According to r²SCAN+rVV10, GeMo2O7 (P21/c) has a heat of formation of -2.0 eV per atom.
At the DFT (r2SCAN) level, Zn4BeO5 (Pna21) shows a mass density of 5.50 g/cm³, an E_hull (compound itself excluded from the hull) of 21 meV per atom and an energy of cohesion of 4.27 eV per atom.
At the DFT (r2SCAN) level, MnCoGa2 (110) (P4/mmm) shows a work function of 4.6 eV.
According to DFT (r2SCAN), Co3WN5 (P3m1) has a V/N of 10 Å³ per atom.
At the DFT (r2SCAN) level, KNaBaSrIr6Ge6 (Pmm2) shows a shear modulus μ of 36 GPa and a tensile modulus of 89 GPa.
According to DFT (r2SCAN), the (130) surface of HfPtCu (Cmcm) has a work function of 4.1 eV.
At the r²SCAN+U level, Fe14(BF4)3F39 (R3) shows a mass density of 3.41 g/cm³ and an E_hull (compound itself excluded from the hull) of 35 meV per atom.
At the r²SCAN+U+rVV10 level, YVI5 (P-1) shows a mass density of 4.85 g/cm³ and an E_hull (compound itself excluded from the hull) of 23 meV per atom.
At the DFT (r2SCAN) level, full-Heusler Co2MnSi shows a heat of formation of -0.5 eV per atom. Measurements on it find a formation enthalpy of -169 kJ/mol (at 298 K, by direct synthesis calorimetry).
According to hybrid DFT (HSE06), CeAgSe2 (I41md) has a calculated E_gap of 1.5 eV.
According to r²SCAN+DMFT at 600 K with a fixed double counting, Ti3Ta3Mn6Ge5Si (Pm) has a minimum of the magnetic-ion character at the VBM and at the CBM (DMFT, 0 if gapless or if the gap is set by a wide band) of 0.00 %.
At the DFT (r2SCAN) level, Ni7B (Pnma) shows a mass density of 8.82 g/cm³, an E_hull (compound itself excluded from the hull) of 65 meV per atom, an energy of cohesion of 4.90 eV per atom and a DOS(E_F) of 1.10 per eV per atom.
According to DFT (r2SCAN), Ta4C3 (Cmmm) (spin-paired calculation) has a V/N of 12 Å³ per atom.
At the DFT (r2SCAN) level, Zn4MoN4 (R-3m) shows a V/N of 12 Å³ per atom.
According to DFT (r2SCAN), Ba3SrSc2Os2O12 (Pn-3m) has a heat of formation of -2.8 eV per atom.
According to DFT (r2SCAN), orthorhombic CoTe2 (120) has a work function of 4.9 eV.